Simulation summary

trigonal Al1 As2 Ga1 (P3m1, No. 156) was studied in DFT-LDA, where its harmonic mean of the directional hole effective masses equals 0.147 mₑ.
Within GGA-PBEsol, NiAl7 (C2/m) (-1.5% biaxial strain in the (001) plane) is found to have a volume per atom of 15 Å³/atom.
Within MACE-MPA-0 (machine-learned potential), anti-Ruddlesden-Popper Ba4Sb2O (I4/mmm) is found to have a volume per atom of 37 Å³/atom. In the lab, it shows a volume of 33.55 Å³/atom (diffraction).
Within SevenNet-l3i5 (machine-learned potential), rhombohedral N2 Nb3 (R-3m, No. 166) is found to have a bulk modulus B of 194 GPa.
cubic Hf1 Ni1 Si1 (F-43m, No. 216) was studied in GGA-PBEsol, where its bulk modulus B equals 172 GPa.
Within GGA-PBEsol, rhombohedral Co3 Li2 O8 Ta1 (R-3m, No. 166) (+2% uniaxial strain along [0001]) is found to have a volume per atom of 10 Å³/atom.
D022 MoAl3 was studied in EAM (force field) (remark: doubtful: it relaxed to a cell whose proportions differ from the given one's by over 8%), where its single-crystal elastic constant C44 equals 25.68 GPa and its isotropic Poisson ratio (VRH) equals 0.336.
Within GGA-PBE, ferroelectric LiTaO3 (R3c, No. 161) (+1.6% uniaxial strain along [0001]) is found to have an E(ε) − E(0) of 1.744 meV per atom and an applied uniaxial stress (σ > 0 for tension) of 3.420 GPa.
Within SevenNet-0 (machine-learned potential), monoclinic Ge1 N4 Si2 (P21/m, No. 11) (-0.5% uniaxial strain along [001]) is found to have a volume per atom of 11 Å³/atom.
Within GGA-PBEsol, RuOS (Pmn21) is found to have a theoretical direct gap Eg,dir of 1.354 eV.
rhombohedral Co1 Ru1 Si4 (R-3m, No. 166) was studied in RPBE, where its theoretical band gap Eg equals 0.0 eV.
Within DFT-LDA, rock-salt SnSe (Fm-3m, No. 225) is found to have a volume per atom of 26 Å³/atom. Experimentally, it has a volume of 27.27 Å³/atom (diffraction).
Within HSEsol, CsKNiF6 (F-43m) is found to have a theoretical direct gap Eg,dir of 4.286 eV.
Within GGA-PBEsol, cubic I2 Sr1 (Fm-3m, No. 225) is found to have a volume per atom of 41 Å³/atom. As measured, I2 Sr1 (Pbca) has a volume of 41.45 Å³/atom (diffraction).
Within GGA-PBE, In2GaAsSb2 (Pm) is found to have a theoretical band gap Eg of 0.0 eV.
epsilon-InSe (P-6m2) was studied in PBE+D3(BJ), where its unit-cell parameter a equals 4.038 Å, its lattice parameter c equals 16.61 Å, its ρ equals 5.487 g/cm3, its average distance from each atom to its closest neighbor equals 2.662 Å, its shortest bond length from In to its first coordination sphere equals 2.662 Å and its maximum distance from In to its first-shell neighbors equals 2.794 Å. Experimentally, it has a = 4.005, c = 16.64 Å (X-ray diffraction). Experimentally, InSe (phase not stated) has a density of 5.55 g/cm³.
Within r²SCAN, a sheet of Cl3 Cr1 is found to have a theoretical band gap Eg of 2.7 eV.
trigonal Al1 B1 N2 (P3m1, No. 156) was studied in HSE06@PBE, where its theoretical direct gap Eg,dir equals 6.139 eV.
Within revPBE, trigonal Ba2 La1 O9 Ti3 (P-3m1, No. 164) (remark: doubtful: it includes the strain energy of another functional's geometry) is found to have a ΔEf of -3.1 eV atom⁻¹.
Within PET-OMat-S (machine-learned potential), cubic Ag1 Li2 Tl1 (Fm-3m, No. 225) (on the lattice of Li2AgSn) is found to have a bulk modulus B of 42 GPa.
cubic Al1 B1 Sc3 (Pm-3m, No. 221) (at 6 GPa) was studied in r²SCAN, where its D(E) averaged from about 0.2 eV below to about 0.2 eV above EF equals 1.043 states/eV per atom.
Within optB88-vdW, C15 NaPt2 (Fd-3m) (remark: doubtful) is found to have a D(E) averaged from about 0.2 eV below to about 0.2 eV above EF of 0.415 states/eV per atom.
Within GGA-PBEsol, monoclinic Li2 O3 Pb1 (C2/c, No. 15) (remark: doubtful) is found to have an ε∞ (isotropic average) of 5.489 and a n∞ (orientational average) of 2.343.
rhombohedral Cr1 O2 Pt1 (R-3m, No. 166) was studied in GGA-PBEsol (remark: not the ground state), where its spin polarization P close to the Fermi level equals -0.58 % and its max. atomic spin moment ms equals 2.765 μB.